DFT results

[r2SCAN] Hf2Zr2C3N (R-3m) (remark: doubtful: it includes the strain energy of another functional's geometry): formation energy = -1.38 eV per atom
[PET-MAD-S 1.6 (machine-learned potential)] Al3P2As (C222): formation energy = -0.69 eV per atom
[PBE] Hf2ZrV (Imm2): formation energy = 0.13 eV per atom
[vdW-DF2] Mg3Zn5O8 (Cm): formation energy = -2.23 eV per atom
[PET-OMAD-S (machine-learned potential)] 1T-tantalum disulfide (remark: doubtful: it includes the strain energy of another functional's geometry): formation energy = -1.11 eV per atom [observed: TaS2 (P63/mmc): formation enthalpy = -354 kJ/mol (powder, Kubaschewski's thermochemical tables)]
[PBE] Ga3InP4 (Cm): formation energy = -0.35 eV per atom
[SevenNet-0 (machine-learned potential)] FeMnB2 (Amm2): formation energy = -0.42 eV per atom
[r2SCAN] V4FeS8 (F-43m): formation energy = -1.06 eV per atom
[MACE-MPA-0 (machine-learned potential)] PdNi3Ge4 (P21/m): formation energy = -0.33 eV per atom
[r²SCAN+rVV10] Ti2WVO8 (Cmmm) (remark: not the ground state): formation energy = -2.92 eV per atom
[PBE] CsLiGe2 (Imm2) (remark: doubtful: it includes the strain energy of another functional's geometry): formation energy = 0.09 eV per atom
[MACE-MPA-0 (machine-learned potential)] PbSrHfNbO6 (F-43m): formation energy = -2.79 eV per atom
[PET-OMat-S (machine-learned potential)] ordered In0.4Ga0.6Sb (R3m): formation energy = -0.11 eV per atom
[PBE] tungsten trisulfide (P6/mmm): formation energy = -0.06 eV per atom
[r2SCAN] ordered In0.5Ga0.5Te (I222): formation energy = -0.31 eV per atom
[PBEsol] Ni3Co4 (I4/mmm): formation energy = 0.00 eV per atom
[rev-vdW-DF2] B2NAs (P-6m2): formation energy = 0.70 eV per atom
[PBE+SOC] Ta2NbGe6 (C222) (remark: doubtful: it includes the strain energy of another functional's geometry): formation energy = -0.26 eV per atom
[PBE] WCrO6 (P4/mmm): formation energy = -1.62 eV per atom
[PET-MAD-S 1.6 (machine-learned potential)] Sc2InAlN4 (R3m), R3m order with 30% unlike pairs: formation energy = -1.40 eV per atom
[MACE-MPA-0+D3(BJ) (machine-learned potential)] bismuth niobate (P-4m2): formation energy = -2.08 eV per atom
[LDA] In4Ga4SSe7 (P3m1) (remark: doubtful: it includes the strain energy of another functional's geometry): formation energy = -0.53 eV per atom
[PBEsol] Al6S7 (P21/m): formation energy = -0.88 eV per atom
[vdW-DF-C09] ordered MoSe0.25Te1.75 (Pm) (remark: doubtful: it includes the strain energy of another functional's geometry): formation energy = -0.25 eV per atom